Calculations on tetragonal HfNb2N [P4/nmm] with PET-OMat-S (machine-learned potential) yield a mean atomic volume of 15.3 Å3/atom. Calculations on triclinic Y2Se2S [P-1] with DFT (LDA) yield an electron effective mass of 0.39 m_e. With DFT-PBEsol, we obtain for chalcopyrite AgAlS2 (at 0.5 GPa) a lowest zone-center optical phonon frequency (negative if imaginary) of 33.34 cm^-1, a one-third of the trace of the high-frequency dielectric tensor of 6.155, an isotropically averaged refractive index n(λ → ∞) of 2.481 and an optical birefringence (extraordinary minus ordinary) of -0.071. In experiments on AgAlS2 (chalcopyrite, I-42d) at ambient pressure, the refractive index is 2.3. Calculations on cubic Nb2TiMo [F-43m] with DFT (r2SCAN) yield an elastic modulus C44 of 21.31 GPa, a Hill-averaged Poisson ratio of 0.416, a polycrystalline longitudinal sound velocity of 5.232 km/s, a vt (polycrystal) of 1.983 km/s and a Debye temperature ΘD from the average sound velocity of 260.9 K. Experimentally, Nb2TiMo (alloy, Im-3m) has a Debye temperature of 322 K (calorimetric, T^3 term of low-temperature heat capacity).